Calculations on ClO<sub>2</sub> (Pbca) with r2SCAN+rVV10 yield a cell volume per atom of 15 A^3/atom.
Calculations on C<sub>12</sub>H<sub>13</sub>CuN<sub>3</sub>O<sub>6</sub> (P-1) with r2SCAN+rVV10 yield a cell volume per atom of 9 A^3/atom.
Calculations on Zn<sub>3</sub>Fe<sub>2</sub>(SeO<sub>3</sub>)<sub>6</sub> (P2<sub>1</sub>/c) with r2SCAN+U yield a cell volume per atom of 14 A^3/atom. Experimentally, Zn3Fe2(SeO3)6 (P21/c) has a volume of 13.73 Å³/atom (293 K, diffraction).
With r2SCAN+rVV10, we obtain for Cs<sub>2</sub>AgBi (Cmcm) a cell volume per atom of 43 A^3/atom.
Calculations on Sn<sub>5</sub>Se<sub>5</sub>S (C2/m) with r2SCAN+rVV10 yield a cell volume per atom of 26 A^3/atom.
With r2SCAN+rVV10, we obtain for K<sub>3</sub>Ce<sub>3</sub>ZrS<sub>8</sub> (R-3m) a cell volume per atom of 29 A^3/atom.
With r2SCAN+U, we obtain for Fe2HfSnO6 (P1) a cell volume per atom of 12 A^3/atom.
With r2SCAN+rVV10, we obtain for CsSmMgTe3 (Cmcm) a cell volume per atom of 38 A^3/atom.
With DFT (r2SCAN), we obtain for Sr2Ge2S5 (P21/c) a cell volume per atom of 24 A^3/atom.
Calculations on HfTi3Al2 (P-3m1) with DFT (r2SCAN) yield a cell volume per atom of 17 A^3/atom.
With DFT (r2SCAN), we obtain for BiIn2SbO8 (Cmmm) a cell volume per atom of 13 A^3/atom.
Calculations on Li<sub>2</sub>WO<sub>4</sub>-IV with DFT (r2SCAN) yield a cell volume per atom of 10 A^3/atom. When it is measured, the volume is 10.36 Å³/atom (diffraction).
Calculations on LaCoIr (C2/m) with DFT (r2SCAN) yield a cell volume per atom of 18 A^3/atom.
With DFT (r2SCAN), we obtain for WCoRu2 (P4/mmm) a cell volume per atom of 13 A^3/atom.
With DFT (r2SCAN), we obtain for CmBN<sub>2</sub> (R-3c) a cell volume per atom of 12 A^3/atom.
With DFT (r2SCAN), we obtain for Pd5Au (Cmmm) a cell volume per atom of 15 A^3/atom.
With r2SCAN+rVV10, we obtain for VSeI (I-4m2) a cell volume per atom of 26 A^3/atom.
With r2SCAN+rVV10, we obtain for C3H16Cd2N2O14S3 (P-1) a cell volume per atom of 9 A^3/atom. When it is measured, the volume is 9.49 Å³/atom (293 K, diffraction).
With DFT (r2SCAN), we obtain for ZrIrSn (P-62c) a cell volume per atom of 19 A^3/atom. Experiment gives ZrIrSn (P-62m) a volume of 18.88 Å³/atom (diffraction).
With DFT (r2SCAN), we obtain for Y2MgSe4 (I-42d) a cell volume per atom of 28 A^3/atom.
With DFT (r2SCAN), we obtain for Sr<sub>2</sub>Au<sub>4</sub>InGe<sub>3</sub> (P-4m2) a cell volume per atom of 22 A^3/atom.
Calculations on Zr<sub>3</sub>Fe<sub>20</sub>B<sub>6</sub> (Fm-3m) with DFT (r2SCAN) yield a cell volume per atom of 11 A^3/atom.
Calculations on Ti<sub>3</sub>RuRh<sub>2</sub> (P4/mmm) with DFT (r2SCAN) yield a cell volume per atom of 15 A^3/atom.
With DFT (r2SCAN), we obtain for SrAg<sub>2</sub>SnGe (I4mm) a cell volume per atom of 24 A^3/atom.